crystal	symmetry	system	expt.	method	remark	result
triclinic C4H2NBr2	#2	without spin polarization	-	r²SCAN+D4	-	calculated energy gap 2.25 eV
monoclinic N3PSi	#15	-	-	r2SCAN	-	ρ 4.00 g/cm3; formation energy with respect to competing phases 104 meV per atom; cohesive energy 5.20 eV per atom
monoclinic BrClPd	#11	-	-	G0W0 with spin-orbit coupling	-	calculated energy gap 2.13 eV
monoclinic RbS3Tl5	#8	-	-	r²SCAN+rVV10	-	heat of formation -0.57 eV per atom
pyrochlore Y2Ti2O7	Fd-3m	-	-	r2SCAN	the crystal is unstable	negative of the energy of reaction with solid silicon 0.68 eV per Si atom
tetragonal Ni2O5P	#141	-	-	PBE	-	heat of formation -1.37 eV per atom
Co2AlSi2	Cmcm	-	-	r2SCAN	-	heat of formation -0.42 eV per atom
orthorhombic magnesium heptaboride (MgB7)	#65	-	-	PBE	-	bulk modulus B 172 GPa
Cs3Ag3Sb2	R-3m	-	-	r2SCAN	-	ρ 5.31 g/cm3; formation energy with respect to competing phases -28 meV per atom; cohesive energy 2.40 eV per atom
trigonal Ba2ClH3	#164	-	-	HSE06	-	calculated min. direct gap 3.53 eV
EuIr2Ga2	I4/mmm	-	-	r2SCAN	-	net magnetization 1.41 μB/atom
triclinic ordered Ta0.5Nb0.5SCl3	#2	compare: mixture	-	PBEsol against the same mixture	-	ΔE vs. competing-phase mixture (PBEsol) 65 meV per atom
monoclinic As3Ba	#12	-	-	PBE	-	heat of formation -0.65 eV per atom
tetragonal B2C2La	#127	-	-	r²SCAN+rVV10	-	ρ 5.31 g/cm3; formation energy with respect to competing phases -111 meV per atom; cohesive energy 6.99 eV per atom; DOS at the Fermi level 0.18 per eV per atom
triclinic Ni9O10	#2	-	-	r²SCAN+U	-	heat of formation -1.14 eV per atom
GaTeCl	Pnnm	-	volume 28.80 Å³/atom (diffraction)	r²SCAN+D4	-	cell volume per atom 29.0 Å^3/atom
monoclinic GaMg3N3	#10	-	-	r2SCAN	-	ρ 3.61 g/cm3; formation energy with respect to competing phases 15 meV per atom; cohesive energy 4.02 eV per atom
tetragonal Mg2Se4Si	#82	-	-	HSE06	-	calculated min. direct gap 3.36 eV
K2MoO4	Fd-3m	-	K2MoO4 (monoclinic, C2/m): density 3.105 g/cm³ (X-ray powder diffraction)	HSE06	-	calculated min. direct gap 6.34 eV; ρ 3.18 g/cm3; formation energy with respect to competing phases 43 meV per atom
cubic Fe2InTa	#225	-	-	PBEsol	-	net magnetization 0.00 μB/atom
cubic Br8FeP	#216	-	-	PBE	-	cell volume per atom 44.6 Å^3/atom
hexagonal Al3Hf2Mg	#194	-	-	PBE	-	heat of formation -0.30 eV per atom
tetragonal Co4GeMn2Nb	#123	-	-	r2SCAN	-	ρ 8.53 g/cm3; cohesive energy 4.68 eV per atom; DOS at the Fermi level 0.24 per eV per atom
hexagonal C2ReSc	#194	-	-	PBE	-	rigidity modulus 184 GPa; Young's modulus 452 GPa